Simulation summary

## LuAM (LuAM)
r2SCAN results
mass density: 7.70 g cm⁻³
ΔE vs. competing phases: 41 meV per atom
cohesive energy (E_coh): 7.00 eV/atom

## KYZr2Te6 in P-31m
an independent-particle absorption spectrum (r2SCAN, shifted to HSE06's gap) results
remark: by direct transitions alone, 0.59 eV above the indirect gap
photon energy at which the absorption coefficient reaches 1 μm⁻¹: 1.40 eV

## Ru3PdIn4 in Im-3m, spin-orbit: if heavy
r2SCAN results
electrical resistivity due to phonon scattering at 300 K in the direction of highest conductivity (r²SCAN plus any spin-orbit coupling correction): 13.96 uOhm cm
resistivity anisotropy ρ_max/ρ_min (r2SCAN, with any spin-orbit correction): 1.00
phonon contribution to the resistivity at 77 K from Ziman's formula with the r2SCAN functional and any spin-orbit coupling (SOC) correction: 2.43 uOhm cm
relative increase in electron-phonon resistivity with temperature at 300 K in r²SCAN (spin-orbit correction included, if any): 0.354 % per K
Drude transport lifetime τ_tr at T = 300 K: 21.1 fs
intraband plasma energy at the r2SCAN level: 4.08 eV

## SeO2 in P21
HSE06 results
computed bandgap: 4.4 eV

## Mg₄Ti₃O₁₀ in #2
r2SCAN results
mass density: 3.84 g cm⁻³
ΔE vs. competing phases: 22 meV per atom
cohesive energy (E_coh): 6.09 eV/atom

## CaSc₂Se₄ in #10
phonons at Γ and the response to a field (r2SCAN+rVV10) results
total (electronic + ionic) dielectric constant passed to AMSET: 16.1
effective polar optical phonon energy ħω_po: 35 meV

## MgAu2HfS4 in P2/m
HSE06 results
enthalpy of formation: -1.0 eV/atom

## BeGe₂O₅ in #58
r2SCAN results
enthalpy of formation: -2.1 eV/atom

## PbTiO3 in Pbam
r2SCANh results
computed minimum vertical gap between the valence and conduction bands: 2.70 eV
mass density: 8.24 g cm⁻³
experiment: PbTiO3 (P4mm): density = 7.9 g/cm³ (single crystal)

## BaPd₅Sb₄ (100) in #82
PBEsol results
surface energy per unit area: 0.7 J m⁻²

## dysprosium aluminate perovskite
first-order quasi-harmonic phonons in HSE06 (with r2SCAN's k-mesh correction) results
HSE06 volume at 300 K including vibrational effects: 10.23 Å3/atom
fraction of the positive contribution to thermal expansion canceled by modes with negative Grüneisen parameters at 300 K (HSE06): 0.00 %

## Na₅Cd₁₂In₁₂ in #217
r2SCAN results
incompressibility: 40 GPa

## chalcopyrite BeGeAs₂, temperature: 300
Boltzmann equation in the hybrid HSE06 results
average lattice thermal conductivity at 300 K (HSE06): 49.5 W/m·K
lattice contribution to the thermal conductivity at 300 K, minimized over direction (Boltzmann equation, HSE06 hybrid functional): 48.48 W/m·K
highest-to-lowest directional ratio of lattice thermal conductivity κ_l at 300 K obtained by solving the BTE with HSE06: 1.03
average phonon broadening relative to mode frequency at 300 K from the BTE with the HSE06 hybrid functional: 0.23 %
proportion of lattice thermal conductivity due to interband phonon tunnelling at 300 K (Boltzmann transport, HSE06): 0.29 %

## iron phosphorus trisulfide in #12
r2SCAN+rVV10 results
cell volume per atom: 19 Å3/atom
experiment: volume = 19.57 Å³/atom (diffraction)

## Mg₅Ga₃ (001) in #140
r2SCAN results
WF: 3.8 eV

## BaInTeI in #160
r2SCAN+rVV10 results
magnetic moment: 0.0 μ_B/atom

## α-germanium telluride in #160
r2SCAN+rVV10 results
a-axis lattice thermal conductivity at 300 K (r2SCAN, phonon BTE): 4.61 W/m·K
b-axis lattice thermal conductivity at 300 K from the Boltzmann transport equation with r2SCAN: 4.61 W/m·K
c-axis lattice thermal conductivity at 300 K from the Boltzmann transport equation with r2SCAN: 2.77 W/m·K
mean free path above which phonons carry half of the heat at 300 K (Boltzmann transport, r²SCAN): 14.0 nm
κ_L (avg., isotopically pure, 300 K, r2SCAN-BTE): 4.10 W/m·K
four-phonon scattering fraction for heat-carrying modes at 300 K from the Boltzmann transport equation with r2SCAN: 14.8 %
experiment: thermal conductivity = 4.4 W/(m K)

## AgInSiTe₄ in #82
HSE06 results
computed minimum vertical gap between the valence and conduction bands: 1.87 eV

## Ca₂CuTeO₆ in #2
r2SCAN+U results
largest atom-resolved magnetic moment: 0.72 μ_B
saturation magnetic polarisation J_s: 0.00 T
energy advantage of parallel spin alignment over the best alternative arrangement: -3 meV per magnetic atom

## LuAP in #194
r2SCAN results
incompressibility: 200 GPa

## Re₂Fe₃Si₈ in #88
HSE06 results
computed minimum vertical gap between the valence and conduction bands: 1.82 eV

## LuZrPd₆ in #225
r2SCAN results
magnetic moment: 0.0 μ_B/atom

## FeTi₄W₂Si₄N₁₃ in #11
r2SCAN results
magnetic moment: 0.0 μ_B/atom

## ZnIn₂₂SnO₃₂ (0001) in #160
r2SCAN+rVV10 results
surface energy per unit area: 0.7 J m⁻²

## ordered CuGa₀.₅Al₀.₅O₂ in #166
r2SCAN results
mass density: 5.75 g cm⁻³
ΔE vs. competing phases: 10 meV per atom
cohesive energy (E_coh): 5.09 eV/atom

## K4Tl8La4SeS11 in Pm
r2SCAN+rVV10 results
cell volume per atom: 31 Å3/atom

## RuAsSe in #2
r2SCAN+rVV10 results
ΔE vs. competing phases: 29 meV per atom

## Ti₈CN₄ in #115
r2SCAN results
enthalpy of formation: -1.4 eV/atom

## MgSb₄O₁₁ (001) in #5
r2SCAN results
surface energy per unit area: 1.7 J m⁻²

## Ta₃B₄ (150) in #71
r2SCAN results
surface energy per unit area: 2.9 J m⁻²

## ZnBiSb in P41212
r2SCAN+rVV10 results
incompressibility: 41 GPa

## GeAsSe in #52
phonons at Γ and the response to a field (r2SCAN+rVV10) results
total (electronic + ionic) dielectric constant passed to AMSET: 10.8
effective polar optical phonon energy ħω_po: 16 meV